Simulation summary

We ran r²SCAN on monoclinic Li3MgRh4Zn4 [Cm] and found that its elastic Debye temperature is 327.3 K.

We ran r²SCAN on orthorhombic BaMg6Cu2Au2 [Amm2] (fixed BaMg6Ag2Au2 cell) and found that its density of states within about 0.4 eV of the Fermi level is 0.511 states/eV per atom.

We ran HSE on rock-salt BaO [Fm-3m] (+1.5% shear strain between [001] and [110]) (remark: doubtful) and found that its hole mass (harmonic mean over directions) is 0.963 m_e.

When orthorhombic CuMoO4 [Cmcm] (ε = +2.4% along [100], all other strain components zero) is calculated with GW (G₀W₀@HSE06), the calculated band gap is 5.06 eV.

Experimentally, unstrained C24H20Si (P-421c) has a = 11.448, c = 7.064 Å (293 K, diffraction). When tetragonal C24H20Si [P-42_1c] ((110) plane strained biaxially by +0.5%) is calculated with HSE06+D3, the lattice constant a is 11.38 Å, the lattice constant c is 6.810 Å, the density is 1.266 g/cm³, the mean distance to the nearest neighbour is 1.129 Å, the shortest distance from H to its first shell of neighbours is 1.083 Å and the longest distance from H to its first shell of neighbours is 1.085 Å.

We ran GGA-PBEsol on NiAgAl2 [Fm-3m] and found that its calculated band gap is 0.00 eV.

When PdSi3 [Pmmn] is calculated with r²SCAN, the volume is 14.8 Å³/atom.

When a sheet of ordered InSe0.5S0.5 is calculated with GGA-PBEsol, the electron effective mass is 0.21 m_e.

We ran GGA-PBEsol on Rb2Li2ZrTe4 [C222] and found that its volume is 34.6 Å³/atom.

When tetragonal Sn3C2 [I-4m2] is calculated with OFR2 (remark: doubtful), the density of states within about 0.2 eV of the Fermi level is 0.355 states/eV per atom.

We ran r²SCAN on Ca2Pt2Hg [Immm] (on the lattice of Ca2Pt2Zn) and found that its density of states within about 0.2 eV of the Fermi level is 0.402 states/eV per atom, its shear modulus (Hill average) is 31.39 GPa, its Young's modulus (Hill average) is 86.49 GPa, its Poisson's ratio (Hill average) is 0.378, its longitudinal speed of sound in a polycrystal is 3.867 km/s and its transverse speed of sound in a polycrystal is 1.714 km/s.

When triclinic Zn3P2O8 [P-1] is calculated with MACE-MPA-0 (machine-learned potential), the shear modulus (Hill average) is 36.42 GPa, the Young's modulus (Hill average) is 93.39 GPa, the Poisson's ratio (Hill average) is 0.282, the longitudinal speed of sound in a polycrystal is 5.355 km/s, the transverse speed of sound in a polycrystal is 2.950 km/s and the elastic Debye temperature is 430.2 K.

When hexagonal Co6BGa2 [P-62m] (ferromagnetic) is calculated with AM05 (remark: doubtful: it includes the strain energy of another functional's geometry), the formation energy is -0.18 eV/atom.

We ran MACE-MPA-0 (machine-learned potential) on monoclinic SbInO3 [Cm] and found that its shear modulus (Hill average) is 15.23 GPa, its Young's modulus (Hill average) is 42.30 GPa, its Poisson's ratio (Hill average) is 0.389, its longitudinal speed of sound in a polycrystal is 3.831 km/s, its transverse speed of sound in a polycrystal is 1.634 km/s and its elastic Debye temperature is 215.7 K.

When monoclinic Ga3Al5PAs7 [Pm] (ε_[001] = -0.8%, uniaxial) is calculated with GGA-PBEsol, the volume is 22.4 Å³/atom.

When trigonal PtNi2 [P-3m1] is calculated with PBEsol+SOC, the magnetic moment is 0.51 μB/atom.